Calculated properties

| crystal | symmetry | system | method | remark | result | observed |
|---|---|---|---|---|---|---|
| Mn₅InAl₄ | P4/mmm, no. 123 | - | MACE-MPA-0 (machine-learned potential) | - | lowest optical phonon at the zone centre (negative if imaginary) 69.19 cm⁻¹ | - |
| Cd₃GeO₄ | P1, no. 1 | - | SevenNet-0 (machine-learned potential) | - | bulk modulus 49 GPa | - |
| LaDyCu₂Si₂ | P-3m1, no. 164 | - | GGA-PBEsol | - | volume 19.3 Å³ per atom | - |
| C₃₁H₁₉N₃ | Cc, no. 9 | -1.5% biaxial strain parallel to (001), zero out-of-plane strain | CAM-B3LYP | - | calculated smallest direct gap 5.952 eV | - |
| BaSb₃ | P2₁/c, no. 14 | under 8 GPa | r2SCAN meta-GGA | - | density 7.238 g/cm³; mean distance to the nearest neighbour 3.056 Å; shortest distance from Ba to its first shell of neighbours 3.375 Å; longest distance from Ba to its first shell of neighbours 3.492 Å; change in volume -22.86 % | - |
| K₂MnCl₄Br₂ | I4/mmm, no. 139 | - | GGA-PBEsol | - | energy of formation -1.40 eV per atom | - |
| Li2CN2 | I4/mmm | +1% biaxial strain in the (001) plane | GGA-PBEsol | - | volume 11.8 Å³ per atom | unstrained Li2CN2 (I4/mmm): volume 11.78 Å³/atom (diffraction) |
| Fe3Pt2Ni5 | P4/mmm | - | MN15-L | - | calculated band gap 0.00 eV | - |
| CS2 | Pnma | - | r²SCAN+D3(BJ) | - | volume 26.0 Å³ per atom | - |
| MgPb₃S₃Se | R3m, no. 160 | under biaxial strain of +4.5% in the (0001) plane | revPBE0 | - | calculated smallest direct gap 1.697 eV; median energy of the optical transitions 4.433 eV | - |
| La₂Pd₂Tl | P4/mbm, no. 127 | - | HSE06 hybrid DFT | doubtful | density of states within about 0.2 eV of the Fermi level 0.344 states/eV per atom | - |
| MgTiGa2 | P4/mmm | - | PET-MAD-S 1.6 (machine-learned potential) | - | volume 16.3 Å³ per atom | - |
| Ni₃Zn₂Sn | P-3m1, no. 164 | strained +2.4% in shear between [11-20] and [0001] | DFT-LDA | - | calculated band gap 0.00 eV | - |
| NbPt3S8 | P-3m1 | +1.2% biaxial strain in the (0001) plane | rev-vdW-DF2 | - | volume 18.9 Å³ per atom | - |
| K₃RbCl₈F₄ | I4/mmm, no. 139 | - | HSE06 hybrid DFT | - | calculated smallest direct gap 4.246 eV; hole mass (harmonic mean over directions) 2.365 m_e | - |
| C₂H₈IN | C2/m, no. 12 | under 3 GPa | DFT-LDA | doubtful | hole mass (harmonic mean over directions) 2.433 m_e | - |
| niobium monoselenide (NbSe) | P6₃/mmc, no. 194 | - | PET-OMAD-S (machine-learned potential) | - | volume 17.1 Å³ per atom | - |
| Ag₂CuIn | P4/mmm, no. 123 | - | GGA-PBEsol | - | volume 16.4 Å³ per atom | - |
| Cs4RbCuSb2 | R-3m | +2% uniaxial strain along [1-100] | DFT-LDA | doubtful: the gap is so narrow that the bands may be inverted | hole mass (harmonic mean over directions) 0.824 m_e | - |
| Ag₂ScAlS₂Te₂ | C2, no. 5 | - | HSE06 hybrid DFT | - | mean distance from the Sc site to its 4 nearest neighbours 2.623 Å | - |
| Cs3SO4Cl | P-43m | - | MGGAC | doubtful | hole mass (harmonic mean over directions) 6.917 m_e | - |
| TiNbCo6 | Fm-3m | - | PET-OMat-S (machine-learned potential) | - | energy of formation -0.21 eV per atom | - |
| tetragonal double perovskite Cs₂AgAuCl₆ | - | +2.4% strain applied along the [001] axis | B3LYP | - | calculated smallest direct gap 1.637 eV | - |
| chromous sulfide (CrS) | P6₃/mmc, no. 194 | - | r2SCAN meta-GGA | not the ground state | density of states within about 0.2 eV of the Fermi level 0.421 states/eV per atom; spin polarisation near the Fermi level 75.68 %; largest spin moment on one atom 3.728 μB | CrS (C2/c): ordered moment 3.4 μB (for Cr, 77 K) |